We ran PET-MAD-S 1.6 (machine-learned potential) on SnGe2Se3 (space group P3m1) (remark: doubtful: it relaxed to a cell whose proportions differ from the given one's by over 8%) and found that its elastic constant C44 is 29.55 GPa, its Poisson's ratio (Hill average) is 0.233, its longitudinal speed of sound in a polycrystal is 3.086 km/s, its transverse speed of sound in a polycrystal is 1.820 km/s and its elastic Debye temperature is 204.5 K.

We ran r2SCAN on Sr2TiGeO6 (space group Fm-3m) (remark: doubtful) and found that its hole mass (harmonic mean over directions) is 1.096 m_e.

When CSi7 (space group R3) (+0.8% biaxial strain in the (0001) plane) is calculated with GFN1-xTB (tight binding), the computed band gap is 0.0 eV.

When a sheet of BiSbS3 (+1.5% biaxial strain in its plane) is calculated with HSE06@PBE, the computed band gap is 1.3 eV.

We ran HSE06@PBE on Al5InWO12 (space group P1) (+1% biaxial strain in the (001) plane, other dimensions held) and found that its computed smallest direct gap is 4.834 eV.

When LiFeMnO4 (space group Imma) is calculated with PET-OMat-S (machine-learned potential), the volume is 10 Å³/atom.

When kesterite Cu2ZnGeTe4 is calculated with MACE-MPA-0 (machine-learned potential), the volume is 28 Å³/atom.

When HfNBr (space group Pmmn) (at 2 GPa) is calculated with PBE+D3(BJ), the volume is 20 Å³/atom. As measured, HfNBr (Pmmn) at ambient pressure has a volume of 21.12 Å³/atom (diffraction).